DFT results

When rhombohedral In₃GaTe₂Se₂ (space group R3m, No. 160) is calculated with HSE06+D3(BJ), the computed bandgap is 0.52 eV.
We ran HSE06+D3(BJ) on Y3Si2 (space group R-3m) and found that its computed bandgap is 0.00 eV.
In experiments on unstrained CdAl2Se4 (I-4), the band gap is 3.07 eV (single crystal, 85 K, transmittance and reflectance). We ran HSE06 on tetragonal CdAl₂Se₄ (space group I-42m, No. 121) (on the lattice of CuAl2Se4) and found that its computed bandgap is 2.87 eV.
When monoclinic Cd₃In₃P₃Se₂S (space group Cm, No. 8) (at 1 GPa) is calculated with mTASK, the computed bandgap is 2.05 eV.
We ran HSE06 on tetragonal ordered In₀.₇₅Ga₀.₂₅N (space group I-42m, No. 121) (+2% biaxial strain in the (001) plane) and found that its computed bandgap is 0.83 eV.
When CaSO4 (space group I41/amd) is calculated with HSE06, the computed bandgap is 7.97 eV.
When hexagonal AuZnIn₂ (space group P6₃/mmc, No. 194) is calculated with PBEsol, the computed bandgap is 0.00 eV.
We ran r2SCAN on AgCuPS4 (space group I-4) (-1.5% biaxial strain in the (001) plane) and found that its computed bandgap is 0.00 eV.